First-principles data

vdW-DF-C09 predicts that CuIr3N in Pm-3m, #221 has a volume of 13.0 Å³/atom.
SOGGA predicts that FePt2Zn in P4/mmm, #123 (under biaxial strain of +1.2% in the (001) plane) has a volume of 13.7 Å³/atom.
HSEsol predicts that AlBeIrZr in F-43m, #216 has a volume of 14.6 Å³/atom.
HSE gives ordered Ba0.5Ca0.5Zn in R3m, #160 a volume of 34.9 Å³/atom.
GGA-PBEsol predicts that Al2Ga2N7Sc3 in I4mm, #107 has a volume of 10.0 Å³/atom.
rev-vdW-DF2 gives Li4O5U in I4/m, #87 (under biaxial strain of +1.5% in the (001) plane) a volume of 10.2 Å³/atom.
AM05 gives lanthanum yttriate in R-3, #148 (pressure: 3 GPa) a volume of 15.5 Å³/atom.
r²SCAN gives AlMoNiTa in F-43m, #216 (uniaxial strain ∥ [001]: +1.5%) a volume of 14.8 Å³/atom.
CHGNet 0.3.0 (machine-learned potential) gives Co2Ni9As in P4/mmm (-2.4% biaxial strain in the (001) plane) a volume of 10.9 Å³/atom.
HSE06+D3 predicts that C6Cl4O2 in P2_1/c, #14 (under biaxial strain of -1.5% in the (001) plane) has a volume of 17.5 Å³/atom. Measurements on unstrained C6Cl4O2 (P21/c) find a volume of 17.01 Å³/atom (100 K, diffraction).
PET-MAD-S 1.6 (machine-learned potential) predicts that AlCr5GaMo in Pmm2, #25 (under biaxial strain of +2.4% in the (001) plane) has a volume of 12.9 Å³/atom.
GGA-PBEsol predicts that TaTiW4 in C2/m, #12 (uniaxial strain ∥ [010]: +1.6%) has a volume of 16.0 Å³/atom.
LDA+SOC gives IrOSr6 in P-31m, #162 (uniaxial strain ∥ [0001]: +0.8%) a volume of 36.6 Å³/atom.
GFN1-xTB (tight binding) predicts that W3ReS8 in P-6m2 (+1.5% biaxial strain in the (0001) plane) (remark: doubtful: it relaxed to a cell whose proportions differ from the given one's by over 8%) has a volume of 17.6 Å³/atom.
r²SCAN gives D03 Fe3Ge (ferromagnetic order) (remark: doubtful) a volume of 11.9 Å³/atom. In the lab, Fe3Ge (P63/mmc) shows a volume of 12.21 Å³/atom (diffraction).
MACE-MPA-0 (machine-learned potential) gives BiSbSe3 in Pm, #6 a volume of 31.7 Å³/atom.
HSE gives NaSbSr in P6_3/mmc, #194 a volume of 31.8 Å³/atom.
r²SCAN gives Al4As4Bi3In3 in R3m, #160 (pressure: 1 GPa) a volume of 28.6 Å³/atom.
HSE gives ordered In0.625Ga0.375N in C2/m, #12 a volume of 11.3 Å³/atom.
GGA-PBEsol predicts that CdGa4O7 in C2/c, #15 has a volume of 13.3 Å³/atom.
SevenNet-l3i5 (machine-learned potential) gives CaCuFeGe2 in I-4m2, #119 (remark: not the ground state) a volume of 17.4 Å³/atom.
GGA-PBEsol predicts that As4CaMg5 in P-3m1, #164 has a volume of 22.0 Å³/atom.
CHGNet 0.3.0 (machine-learned potential) gives FeInO4 in I4_1md, #109 a volume of 12.0 Å³/atom.
GGA-PBEsol predicts that Mg3N2OZn in P4/mmm, #123 has a volume of 11.1 Å³/atom.
SevenNet-0 (machine-learned potential) predicts that Pb2S3Sn in Amm2, #38 has a volume of 26.7 Å³/atom.
r²SCAN predicts that Ga3Mg3Ni2Pd in P-6, #174 has a volume of 14.9 Å³/atom.
B3LYP gives Co2BO3F in R-3c (remark: not the ground state) a volume of 16.5 Å³/atom.
r2SCAN-L predicts that AlOSc3 in Pm-3m, #221 (under biaxial strain of +3% in the (111) plane) has a volume of 17.4 Å³/atom.
PET-OMat-S+D3(BJ) (machine-learned potential) gives As4CdGa2Pb in I-42m, #121 a volume of 26.2 Å³/atom.
GGA-PBEsol gives Ge2HfSi2Ti3 in Pm, #6 (uniaxial strain ∥ [001]: +1.5%) a volume of 15.7 Å³/atom.
EAM (force field) gives AlW7 in P4/mmm, #123 a volume of 16.2 Å³/atom.
CHGNet 0.3.0 (machine-learned potential) predicts that CoV in Pm-3m (+1% uniaxial strain along [110]) has a volume of 12.1 Å³/atom.